Computed values

SnHfSi2O8 (space group No. 119), under biaxial strain of +3% in the (110) plane by GGA-PBE -> calculated min. direct gap 2.257 eV
ZrHfN2 (space group P4/mmm) by PET-OMat-S (machine-learned potential) -> bulk modulus 247 GPa
B2NP (space group No. 187) by rev-vdW-DF2 -> formation energy 0.11 eV per atom
HfZr3O8 (space group Pmm2) by PET-OMat-S (machine-learned potential) -> min. optical phonon freq. at Γ (imag. as negative) 73.49 cm-1
ordered Sn0.5Si1.5GeC (space group No. 8), +2% axial strain in the [001] direction by GFN1-xTB (tight binding) -> calculated band gap 0.00 eV
wurtzite CdS (space group P63mc), +1.5% biaxial strain in the (0001) plane, other dimensions held by GGA-PBE -> min. optical phonon freq. at Γ (imag. as negative) 45.32 cm-1
wurtzite AlN, uniaxial [0001] strain of +2.4%, laterally clamped by TPSS -> calculated min. direct gap 4.185 eV; vs experiment: unstrained AlN (2H, P63mc): band gap 6.2 eV (300 K)
Zr5TaC4Si2 (space group No. 164), constrained to the TaTi5C4Si2 lattice by LAK -> density of states within about 0.4 eV of the Fermi energy 0.241 states/eV per atom
hafnium selenide (HfSe2), atomically thin sheet, +2.4% in-plane uniaxial strain perpendicular to the shortest lattice vector, other dimensions fixed by LDA -> ionization energy 5.63 eV
4H-SiC (space group No. 186), initial space group P63mc, form 1 by GGA-PBEsol (remark: doubtful: it includes the strain energy of another functional's geometry) -> formation energy -0.27 eV per atom; vs experiment: formation enthalpy -66.6 kJ/mol (4H)
copper tin cadmium oxide (CuSn2CdO4) (space group No. 6) by MACE-MPA-0 (machine-learned potential) (remark: without LO-TO splitting) -> highest-frequency Γ mode without LO–TO splitting 490 cm-1
ordered W0.5Mo0.5S2, atomically thin sheet by PET-OMat-S (machine-learned potential) -> min. optical phonon freq. at Γ (imag. as negative) 143.4 cm-1
BaSb2O6 (space group No. 162) by revPBE -> calculated min. direct gap 3.135 eV
yttrium niobium oxide (YNbO4) (space group No. 115), at a pressure of 20 GPa by GGA-PBEsol -> hole eff. mass (directional harmonic avg.) 1.232 mₑ
Zn2PCl (space group No. 187) by GGA-PBEsol -> calculated band gap 0.00 eV
Gd2CoGa4Al4 (space group P4/mmm) by GGA-PBE -> average volume per atom 18.4 Å³ per atom
platinum nickel silicide (Pt3NiSi4) (space group No. 26), under biaxial strain of -1.5% in the (001) plane by SevenNet-l3i5 (machine-learned potential) -> strain energy Es 3.958 meV/atom, average in-plane stress (tensile positive) -2.862 GPa
ordered In0.1Ga0.1Al0.8P (space group No. 8), constrained to the InGaAl8As10 lattice by HSE06@PBE -> calculated band gap 2.29 eV
2H-MoTe2 (space group P63/mmc), +3% biaxial strain in the (0001) plane by LDA (remark: without LO-TO splitting) -> highest-frequency Γ mode without LO–TO splitting 286 cm-1; vs experiment: unstrained MoTe2 (P63/mmc): highest zone-centre phonon 290 cm⁻¹ (micro-Raman)
CuP2SbSe6 (space group C2) by PBE+D3(BJ) -> average volume per atom 23.8 Å³ per atom
ordered In0.25Al0.75N (space group No. 156), under biaxial strain of +1% in the (0001) plane by GGA-PBEsol -> lattice parameter a 3.239 Å, c-axis length 20.80 Å, mass density 4.425 g/cm³, mean nearest-neighbor separation 1.918 Å, distance from aluminum to the closest atom in its first coordination shell 1.877 Å, maximum distance from Al to its first-shell neighbors 1.951 Å
CuPt-ordered InGaP2 (space group R3m), +1.5% biaxial strain in the (0001) plane by MACE-MPA-0+D3(BJ) (machine-learned potential) (remark: without LO-TO splitting) -> highest-frequency Γ mode without LO–TO splitting 350 cm-1; vs experiment: unstrained InGaP2 (alloy, F-43m): highest zone-centre phonon 372 cm⁻¹ (infrared transmission)
CuP2VSe6 (space group No. 5) by rev-vdW-DF2 -> average volume per atom 22.1 Å³ per atom
tin zinc telluride (SnZnTe2) (space group No. 8) by MACE-MPA-0 (machine-learned potential) (remark: without LO-TO splitting) -> highest-frequency Γ mode without LO–TO splitting 138 cm-1
ordered Mo0.5W0.5N (space group No. 187), +2.4% biaxial strain parallel to (10-10), zero out-of-plane strain by GGA-PBEsol (remark: doubtful) -> strain energy Es 31.34 meV/atom
ordered Y5Ge1.5Si1.5 (space group No. 189) by r²SCAN (remark: doubtful: the average over energy may be far from the value at the Fermi level itself, and can even change the other way) -> density of states within about 0.4 eV of the Fermi energy 0.528 states/eV per atom
TiNiZn2 intermetallic (space group No. 123) by r²SCAN -> density of states within about 0.2 eV of the Fermi energy 0.799 states/eV per atom, ⟨vF⟩ 3.570 10⁵ m/s
In2O (space group Pn-3m) by GGA-PBE -> average volume per atom 22.4 Å³ per atom
GaAl4As5 (space group Cm), -1% uniaxial strain along [001] by PBE0@PBE -> calculated min. direct gap 3.003 eV
Sr3NbTi2O9 (space group P4/mmm) by GGA-PBE -> lattice parameter a 3.987 Å, c-axis length 11.96 Å, mass density 5.202 g/cm³, mean nearest-neighbor separation 2.135 Å, distance from niobium to the closest atom in its first coordination shell 1.994 Å, maximum distance from Nb to its first-shell neighbors 2.001 Å
chalcopyrite AlAgSe2 (space group No. 122) by GGA-PBE -> min. optical phonon freq. at Γ (imag. as negative) 29.05 cm-1
GeNbCSn (space group No. 25) by PET-OMat-S (machine-learned potential) (remark: doubtful: it relaxed to a cell whose proportions differ from the given one's by over 8%) -> modulus of rigidity (Hill average) 14.04 GPa, E_VRH 39.76 GPa